Formula, Symmetry, Case, experiment, Theory, Remark, Result
KCdSbBrF5, P1, -, -, SG4, -, ε∞ (isotropic average) 2.600; long-wavelength index of refraction (isotropic average) 1.613
Al3As4In3Sb2, P3m1, P = 3 GPa, -, MS0, -, theoretical electronic band gap 0.73 eV
BaGe3Pd, Fmm2, -, -, r²SCAN, -, density of electronic states g(E) within roughly 0.4 eV on either side of the Fermi level 0.336 states/eV per atom
Al3V2, P4/m, -, -, GGA-PBEsol, -, bulk modulus 141 GPa
Ag3NaSe4Zr, P-43m, -, -, PET-OMAD-S (machine-learned potential), -, volume per atom 26.9 Å^3/atom
ordered Ti0.5Hf0.5Zn2, F-43m, -, -, MACE-MPA-0 (machine-learned potential), -, Voigt–Reuss–Hill shear modulus 58.14 GPa; E_VRH 148.2 GPa; c11 187.6 GPa; c12 70.75 GPa; c44 57.93 GPa; Hill-averaged Poisson ratio 0.275
BaCu2MgP2, P-3m1, -, -, r²SCAN, -, lattice parameter a 4.065 Å; c-axis lattice parameter 7.851 Å; density 5.182 g/cm3; average nearest-neighbor distance 2.573 Å
ordered In0.25Ga0.75P0.75As0.25, R3m, -, -, HSE, -, volume per atom 22.3 Å^3/atom
MgCdZn2Se4, I-42m, -, -, r²SCAN+D3(BJ)-ATM, -, hole effective mass mh* harmonically averaged over directions 0.352 m0
AlBP2, Pmn21, -, -, rev-vdW-DF2, -, volume per atom 15.8 Å^3/atom
w-boron nitride, -, -, BN (F-43m): volume = 5.91 Å³/atom (diffraction), DFT-LDA, -, volume per atom 5.8 Å^3/atom
NaTlCu2Te2, P-3m1, -, -, PET-OMAD-S (machine-learned potential), -, lowest zone-centre optic mode frequency (negative when imaginary) 39.91 cm-1
Al2Ga2O8Si, C2/m, -, -, r²SCAN, -, effective mass of electrons 0.40 m0
ScTa3Zr2, P-62m, -, -, r²SCAN-L, -, density of electronic states g(E) within roughly 0.2 eV on either side of the Fermi level 1.310 states/eV per atom
FeV2, P-3m1, P = 2.5 GPa, -, r²SCAN, -, volume per atom 11.8 Å^3/atom
CuO2P2Y2Zn, P-4m2, in the Y2CuZnAs2O2 lattice, -, BEEF-vdW, -, density of electronic states g(E) within roughly 0.2 eV on either side of the Fermi level 0.218 states/eV per atom
ordered ZnSe0.25S0.5Te0.25, Cm, "+3.6% [100] uniaxial strain, lateral dimensions fixed", -, HSE, without LO-TO splitting, highest-frequency Γ mode without LO–TO splitting 271 cm-1
CNTa2, P3m1, -1% isotropic strain within the (0001) plane, -, optPBE-vdW, -, volume per atom 13.6 Å^3/atom
VSi4C5, P3m1, -, -, GGA-PBEsol, without LO-TO splitting, highest-frequency Γ mode without LO–TO splitting 870 cm-1
AsIn3PSb, C2221, -, -, GGA-PBEsol, -, ΔEf -0.14 eV/atom
OsSiZr, P-62m, -, -, HSE, -, ΔEf -0.96 eV/atom
Br4Cl3I, Imm2, -, -, DFT-LDA, -, effective mass of electrons 1.03 m0
La4NiPt3Si4, C2, -, -, r²SCAN, -, volume per atom 21.8 Å^3/atom
AlInPBi, Pmm2, -, -, HSE, -, ΔEf -0.18 eV/atom
ordered Ba0.5Sr0.5S0.25Se0.75, Pmmm, -, -, r²SCAN, -, density 4.510 g/cm3; average nearest-neighbor distance 3.186 Å; lattice parameter a 4.530 Å; b-axis length 6.444 Å; c-axis lattice parameter 9.067 Å; average bond length from Ba to its 6 closest atoms 3.211 Å
Mg2Si3, Pnnm, -, -, GGA-PBEsol, -, volume per atom 18.9 Å^3/atom
Ti2Fe3P2, R3m, on the lattice of Ti2Ru3P2, -, HSE, -, average nearest-neighbor distance 2.487 Å; mean first-shell distance at the Fe site 2.627 Å
CoFe5, Cmmm, in the Fe5Ir lattice, -, rev-vdW-DF2, -, theoretical electronic band gap 0.00 eV
CsIO6Pb, P312, -, -, GGA-PBEsol, -, theoretical smallest valence-to-conduction band gap at the same k-point 1.700 eV
ordered K0.5Li0.5Se3At, R3, -, -, GGA-PBEsol, without LO-TO splitting, highest-frequency Γ mode without LO–TO splitting 351 cm-1
CrFe2Ir9, P-3m1, -, -, TM, -, ΔEf -0.08 eV/atom
S3SiTl, P-31m, +1% isotropic strain within the (0001) plane, -, r²SCAN+D3(BJ), -, lattice strain Δd/d0 of the (0001) planes -0.509 %